Calculated properties

According to Stillinger-Weber (force field), Zn4S3Te in I-42m, no. 121 has a second-order elastic constant C44 of 41.56 GPa, a frequency of the highest optical mode at Γ in the computed cell of 446.2 cm-1, a ν (Hill average) of 0.320, a v_L (polycrystal) of 5.359 km s⁻¹, a S-wave velocity of the polycrystalline material of 2.757 km s⁻¹ and a θ_D from the mean sound velocity of 327.6 K. According to DFT-HSE06, BaCuZnSn in R3m, no. 160 has a density of electronic states g(E) within roughly 0.2 eV on either side of the Fermi level of 0.544 states/eV per atom and a Fermi-surface average of v_F of 5.075 10⁵ m/s. According to MACE-MPA-0 (machine-learned potential), Os2S5 in C2/m has a bulk elastic modulus of 54 GPa. At the DFT-PBEsol level, SrAgSi3 in Fmm2, no. 42 shows an average volume per atom of 19.2 Å³ per atom. When SnI4 (Pa-3) is measured, the volume is 46.07 Å³/atom (diffraction). According to rev-vdW-DF2, SnI4 in P-43m has an average volume per atom of 44.9 Å³ per atom. According to r2SCAN+rVV10, CaMgTl2I6 in Pm, no. 6 (remark: without LO-TO splitting) has a highest-frequency Γ mode without LO–TO splitting of 216 cm-1. At the PET-OMAD-S (machine-learned potential) level, Pb8SSe6Te in Cmmm, no. 65 shows an average volume per atom of 28.7 Å³ per atom. At the DFT-PBEsol level, RbNaTeBr6 in P312, no. 149 shows an electron effective mass m* of 1.42 m_0. According to r2SCAN50, Li2InAlSe4 in I-42m, no. 121 has a computed VBM–CBM gap of 5.13 eV. Experimentally, MnO (Fm-3m) has a volume of 10.96 Å³/atom (diffraction). At the PET-OMat-S (machine-learned potential) level, MnO in F-43m shows an average volume per atom of 14.3 Å³ per atom. In experiments on unstrained CuInS2 (chalcopyrite, I-42d), the band gap is 1.55 eV. At the DFT-r2SCAN level, CuAu-ordered copper indium sulfide (ε_biax = +3% in the (100) plane, all other strains zero) (remark: doubtful: the gap is so narrow that the bands may be crossed or inverted) shows a computed VBM–CBM gap of 0.09 eV. According to DD-RSH-CAM, indium(I) chloride in Cmcm, no. 63 has a computed minimum direct band gap of 2.089 eV.